Computed values

We ran r2SCAN on FePd3 (I4/mmm) and found that its cell volume per atom is 14.4 Å³ per atom.
When cesium aluminum telluride (CsAlTe2) (I4/mcm, tetragonal) is calculated with r2SCAN+rVV10, the cell volume per atom is 36.5 Å³ per atom.
We ran r2SCAN on titanium tungsten carbide (Ti7WC8) (P4332, cubic) and found that its cell volume per atom is 10.1 Å³ per atom.
We ran r2SCAN on manganese aluminum silicide (Mn2Al3Si2) (Cm, monoclinic) and found that its cell volume per atom is 13.2 Å³ per atom.
When Sc7LuLa8SbAsSe12S8Br2 (P1, triclinic) is calculated with r2SCAN, the cell volume per atom is 25.5 Å³ per atom.
We ran HSE06 on beryllium selenide (BeSe) (P42/mnm, tetragonal) and found that its cell volume per atom is 17.9 Å³ per atom.
We ran r2SCAN on calcium nickel arsenide (Ca3Ni20As6) (Fm-3m, cubic) and found that its cell volume per atom is 13.2 Å³ per atom.
We ran r2SCAN on MgSi(BO3)2 (R-3) and found that its cell volume per atom is 8.2 Å³ per atom.
When manganese nitride (Mn4N3) (Cmmm, orthorhombic) is calculated with r2SCAN, the cell volume per atom is 10.1 Å³ per atom.
When SiC (P21, monoclinic) is calculated with r2SCAN, the cell volume per atom is 10.4 Å³ per atom. Experiment gives SiC (R3m) a volume of 10.35 Å³/atom (diffraction).
When thallium magnesium zinc telluride (TlMg3Zn8Te12) (P1, triclinic) is calculated with HSEsol, the cell volume per atom is 29.9 Å³ per atom.
When Zr3AlGe2Te3 (Pmm2, orthorhombic) is calculated with r2SCAN+rVV10, the cell volume per atom is 21.7 Å³ per atom.
We ran r2SCAN+U on brannerite Ti2CeO6 and found that its cell volume per atom is 12.5 Å³ per atom. Experimentally, Ti2CeO6 (C2/c) has a volume of 12.28 Å³/atom (diffraction).
We ran HSE06+D3 on ilmenite-type TiMgO3 and found that its cell volume per atom is 9.9 Å³ per atom. Experimentally, it has a volume of 10.25 Å³/atom (diffraction).
When rubidium cadmium arsenide (RbCdAs) (P4/nmm, tetragonal) is calculated with r2SCAN+rVV10, the cell volume per atom is 28.8 Å³ per atom.
When palladium zinc boride (Pd6Zn2B) (I4/m, tetragonal) is calculated with r2SCAN, the cell volume per atom is 14.0 Å³ per atom.
When magnesium mercury rhodium telluride (Mg8Hg7RhTe16) (R3m, rhombohedral) is calculated with r2SCAN+rVV10, the cell volume per atom is 33.5 Å³ per atom.
We ran r2SCAN on KZr30Ge8N10Te4 (P2/m) and found that its cell volume per atom is 19.2 Å³ per atom.
We ran r2SCAN on BaCa2(O2)3 (P-1) and found that its cell volume per atom is 13.7 Å³ per atom.
We ran r2SCAN on lithium copper oxide (Li3Cu4O8) (P-1, triclinic) and found that its cell volume per atom is 10.3 Å³ per atom.
We ran r2SCAN on Ba2BiO6P (Cmc21, orthorhombic) and found that its cell volume per atom is 18.2 Å³ per atom.
When BaCaSmAgO5 (Pmc21) is calculated with r2SCAN, the cell volume per atom is 14.5 Å³ per atom.
When lanthanum platinum oxide (La2Pt2O5) (P42/m, tetragonal) is calculated with r2SCAN, the cell volume per atom is 14.2 Å³ per atom.
We ran r2SCAN+rVV10 on Ga2ZnSe2S2 (C2, monoclinic) and found that its cell volume per atom is 22.1 Å³ per atom.